DFT results

| Formula | Space group | System | Functional | Lowest direct QP gap from one-shot GW starting from r2SCAN [eV] | Eg,dir − Eg (G0W0 on r2SCAN) [eV] | expt. |
|---|---|---|---|---|---|---|
| chalcopyrite As2MgSn | - | start: r²SCAN | G0W0 from r2SCAN | 1.49 | 0.00 | - |
| wolframite InNbO4 | - | start: r²SCAN | G0W0 from r2SCAN | 5.28 | 0.15 | - |
| CdGeIn2N4 | I-42m | start: r²SCAN | G0W0 from r2SCAN | 1.04 | 0.00 | - |
| wurtzite SeZn | P6_3mc | start: r²SCAN | G0W0 from r2SCAN | 2.70 | 0.00 | band gap 2.8 eV (wurtzite) |
| Mg3O6Te | R-3 | start: r²SCAN | G0W0 from r2SCAN | 6.68 | 0.24 | - |
| PtTeBr2 | P-1 | start: r²SCAN | G0W0 from r2SCAN | 1.55 | 0.20 | - |
| Be2Te3Zn | Cc | start: r²SCAN | G0W0 from r2SCAN | 3.47 | 0.35 | - |
| wolframite InO4Ta | P2/c | start: r²SCAN | G0W0 from r2SCAN | 5.97 | 0.20 | - |
| BaO6Sb2 | P-31m | start: r²SCAN | G0W0 from r2SCAN | 5.88 | 0.12 | - |
| HfS3 | P21/m | start: r²SCAN | G0W0 from r2SCAN | 2.39 | 0.06 | HfS3 (monoclinic ZrSe3-type, P21/m): smallest direct gap 2.3 eV (nanostructure, UV-vis-NIR absorption) |
| orthorhombic BaSi2 | Pnma | start: r²SCAN | G0W0 from r2SCAN | 1.57 | 0.13 | BaSi2 (Pnma): smallest direct gap 1.39 eV (film, 500 nm, 295 K, direct absorption edge from photocurrent spectrum) |
| LaO4Y | Cm | start: r²SCAN | G0W0 from r2SCAN | 6.28 | 0.13 | - |